Within DD-r²SCANH, ilmenite-type TiMgO3 ([0001] axis strained uniaxially by -4.5%) is found to have a calculated VBM–CBM gap of 5.76 eV. Measurements on unstrained TiMgO3 (geikielite, R-3) find a band gap of 3.7 eV.
cubic V8N in Fm-3m was studied in HSE06 hybrid DFT, where its calculated VBM–CBM gap equals 0.00 eV.
Within HSE06 hybrid DFT, trigonal In3CuCo in P3m1 (ε_biax = +1% in the (11-20) plane) is found to have a calculated VBM–CBM gap of 0.00 eV.
Within vdW-DF-cx, trigonal Al3Cu2 in P-3m1 ([11-20] axis strained uniaxially by +2%) is found to have a calculated VBM–CBM gap of 0.00 eV.
HfMo2Si2C5 in P3m1 was studied in DFT-LDA, where its calculated VBM–CBM gap equals 0.00 eV.
trigonal SnLi2F6 in P-31m was studied in RS-DDH, where its calculated VBM–CBM gap equals 10.45 eV.
Within HSE06 hybrid DFT, triclinic HgNa2GeTeSSe2 in P1 is found to have a calculated VBM–CBM gap of 1.15 eV.
Within HSE12s, Sr2RuAlO6 in Fm-3m (+0.5% biaxial strain in the (001) plane) (remark: not the ground state) is found to have a calculated VBM–CBM gap of 2.35 eV.
Within DD-PBE0, Cu4SnSiS6 in Cm is found to have a calculated VBM–CBM gap of 1.18 eV. When Cu2Sn0.5Si0.5S3 (alloy, Cc) is measured, the band gap is 1.4 eV.
Within r2SCAN meta-GGA, hexagonal GaMg7 in P-6m2 is found to have a calculated VBM–CBM gap of 0.00 eV.
tetragonal WCaS4 in I4_1/a was studied in HSE06 hybrid DFT, where its calculated VBM–CBM gap equals 1.66 eV.
Within r²SCAN+SOC, monoclinic InGeSn4Te6 in C2/m is found to have a calculated VBM–CBM gap of 0.00 eV.
A15 Nb3Si ([110] axis strained uniaxially by -0.5%) was studied in HSE06 hybrid DFT, where its calculated VBM–CBM gap equals 0.00 eV. Experiment gives unstrained Nb3Si (A15, Pm-3n) a band gap of 0 eV (a metal, no gap).
ZrTiHf2O8 in C222 (on the lattice of ZrTiGe2O8) was studied in HSE06 hybrid DFT, where its calculated VBM–CBM gap equals 5.04 eV.
trigonal ordered In0.5Al0.5P in P3m1 (under 4 GPa) was studied in GLLB-SC, where its calculated VBM–CBM gap equals 2.43 eV. Experiment gives In0.5Al0.5P (zincblende random alloy, F-43m) a smallest direct gap of 2.6 eV (film, low-temperature optical absorption).
Within evGW0@r²SCAN, tetragonal ReLi3O4 in I-42m (under 5 GPa) is found to have a calculated VBM–CBM gap of 2.72 eV.
Within rev-vdW-DF2, monoclinic Sn2Ge2S3Te in Pm is found to have a calculated VBM–CBM gap of 0.47 eV.
tetragonal MgNaRbCl4 in I4mm was studied in r2SCAN meta-GGA, where its calculated VBM–CBM gap equals 5.29 eV.
Mg2NbN3 in C2/c was studied in rev-vdW-DF2, where its calculated VBM–CBM gap equals 1.33 eV.
Within HSE03, MoSeTe in P3m1 is found to have a calculated VBM–CBM gap of 0.00 eV.
Within DFT-LDA, orthorhombic PtSnS4 in Imma is found to have a calculated VBM–CBM gap of 0.53 eV.
Within DFT-LDA, La2PtAl3 in R-3m is found to have a calculated VBM–CBM gap of 0.00 eV.
BiNbO4 in C2/c was studied in HSE06 hybrid DFT, where its calculated VBM–CBM gap equals 3.71 eV. Experiment gives BiNbO4 (phase not stated) a band gap of 3.5 eV.
orthorhombic Zn3Hg2CdS6 in Pmm2 was studied in PBE0-1/3, where its calculated VBM–CBM gap equals 3.14 eV.